Computed values

cubic K3Sb (Fm-3m), at 2 GPa / PET-OMAD-S (machine-learned potential) (remark: without LO-TO splitting) / top optical phonon: 132 cm-1
Pb4Sb2O (I4/mmm) / SevenNet-l3i5 (machine-learned potential) (remark: without LO-TO splitting) / top optical phonon: 185 cm-1
ZrTiO4 (F-43m), cell parameters taken from GeTiO4 / PBEsol (remark: without LO-TO splitting) / top optical phonon: 1259 cm-1; vs experiment: unstrained ZrTiO4 (zirconium titanate, Zr/Ti disordered, Pbcn): highest zone-centre phonon 790 cm⁻¹ (powder, Raman spectroscopy)
CaCeCoO4 (Aem2) / MACE-MPA-0 (machine-learned potential) (remark: without LO-TO splitting) / top optical phonon: 525 cm-1
Ba2SeS (P4/mmm), biaxially strained by +3.6% in the (001) plane, cell otherwise fixed / PBEsol (remark: without LO-TO splitting) / top optical phonon: 150 cm-1
Mg2ZnCl6 (C2/m), -1% (001) biaxial strain / PBE+D3(BJ) (remark: without LO-TO splitting) / top optical phonon: 336 cm-1
CdHgSSe (P3m1) / Stillinger-Weber (force field) (remark: without LO-TO splitting) / top optical phonon: 344 cm-1
rutile GeO2 (P4_2/mnm), at a pressure of 12 GPa / rigid-ion Morse (force field) (remark: without LO-TO splitting) / top optical phonon: 1029 cm-1; vs experiment: GeO2 (rutile-type, P42/mnm) at ambient pressure: highest zone-centre phonon 873 cm⁻¹ (300 K, micro-Raman spectroscopy)
MnPtNiIn (F-43m) / PET-OMat-S (machine-learned potential) (remark: without LO-TO splitting) / top optical phonon: 182 cm-1
In2O (Pn-3m) / MACE-MPA-0 (machine-learned potential) (remark: without LO-TO splitting) / top optical phonon: 236 cm-1
Sn2HfNbO6 (P4/mmm) / MACE-MPA-0 (machine-learned potential) (remark: without LO-TO splitting) / top optical phonon: 627 cm-1
Al4PAs3 (Amm2), [001], [010] shear strain component = +5.4% / PBE (remark: without LO-TO splitting) / top optical phonon: 402 cm-1
CuPt-ordered Ga2PAs (R3m) / PBEsol (remark: without LO-TO splitting) / top optical phonon: 350 cm-1
CsNaSe (F-43m) / PBE+D3(BJ)+SOC (remark: without LO-TO splitting) / top optical phonon: 126 cm-1
Al3As2Sb (I-4m2), cell parameters taken from Ga3As2Sb / PBE (remark: without LO-TO splitting) / top optical phonon: 355 cm-1
LaLuGa2S6 (P4/mmm) / SevenNet-l3i5 (machine-learned potential) (remark: without LO-TO splitting) / top optical phonon: 378 cm-1
GaAl3N4 (Pmm2) / r²SCAN (remark: without LO-TO splitting) / top optical phonon: 766 cm-1
YInN2 (P4/mmm) / PET-MAD-S 1.6 (machine-learned potential) (remark: without LO-TO splitting) / top optical phonon: 462 cm-1
AlBN2 (R3m) / r²SCAN (remark: without LO-TO splitting) / top optical phonon: 1025 cm-1
Cu2AsF (P-4m2) / revPBE (remark: without LO-TO splitting) / top optical phonon: 254 cm-1
GeBi2Te4, nanosheet, under an in-plane biaxial strain of +1% / PBEsol (remark: without LO-TO splitting) / top optical phonon: 153 cm-1
La2SiGe (Pmn2_1) / SevenNet-l3i5 (machine-learned potential) (remark: without LO-TO splitting) / top optical phonon: 210 cm-1
wurtzite AlP, [1-100] axis strained uniaxially by +3% / r2SCAN+D3(BJ)-ATM (remark: without LO-TO splitting) / top optical phonon: 434 cm-1
Ag3AuI4 (P3m1) / PET-OMAD-S+D3(BJ) (machine-learned potential) (remark: without LO-TO splitting) / top optical phonon: 144 cm-1